{"compound": "cubic AlNiScV", "space_group": "No. 216", "method": "PBE", "cell volume per atom [Å³ per atom]": 15.2}
{"compound": "BaTcSbF", "space_group": "P4/nmm", "method": "r2SCAN", "cell volume per atom [Å³ per atom]": 23.1}
{"compound": "monoclinic Mn5Na4O10", "space_group": "No. 12", "method": "r2SCAN+U+rVV10", "cell volume per atom [Å³ per atom]": 10.8}
{"compound": "AlB2-type titanium diboride", "space_group": "No. 191", "method": "PBE", "cell volume per atom [Å³ per atom]": 8.6, "measured": "volume 8.59 Å³/atom (diffraction)"}
{"compound": "tetragonal Ag4CaSnTe4", "space_group": "No. 99", "method": "HSEsol", "cell volume per atom [Å³ per atom]": 25.6}
{"compound": "orthorhombic aluminum oxychloride", "space_group": "No. 59", "method": "r2SCAN+D4", "cell volume per atom [Å³ per atom]": 14.8, "measured": "volume 16.71 Å³/atom (diffraction)"}
{"compound": "tetragonal Au2ClI", "space_group": "No. 109", "method": "rev-vdW-DF2", "cell volume per atom [Å³ per atom]": 29.5}
{"compound": "orthorhombic B4ReY", "space_group": "No. 55", "method": "r2SCAN", "cell volume per atom [Å³ per atom]": 10.3}
{"compound": "Bi2CoMnO6", "space_group": "R3", "method": "r2SCAN+U", "cell volume per atom [Å³ per atom]": 12.0}
{"compound": "triclinic Ca2MnO6Sb", "space_group": "No. 2", "method": "r2SCAN+U+rVV10", "cell volume per atom [Å³ per atom]": 11.6}
{"compound": "orthorhombic PdSiU", "space_group": "No. 62", "method": "PBE", "cell volume per atom [Å³ per atom]": 18.6}
{"compound": "orthorhombic AlB2Cr3", "space_group": "No. 25", "method": "r2SCAN", "cell volume per atom [Å³ per atom]": 10.2}
{"compound": "rhombohedral Ba4CdS5", "space_group": "No. 166", "method": "r2SCAN+rVV10", "cell volume per atom [Å³ per atom]": 29.6}
{"compound": "rhombohedral LuO2Tl", "space_group": "No. 166", "method": "r2SCAN", "cell volume per atom [Å³ per atom]": 16.1}
{"compound": "orthorhombic InNaSn2", "space_group": "No. 19", "method": "r2SCAN", "cell volume per atom [Å³ per atom]": 30.0}
{"compound": "hexagonal barium antimonate", "space_group": "No. 193", "method": "r2SCANh", "cell volume per atom [Å³ per atom]": 15.7, "measured": "BaSb2O6 (P-31m): volume 15.59 Å³/atom (294 K, diffraction)"}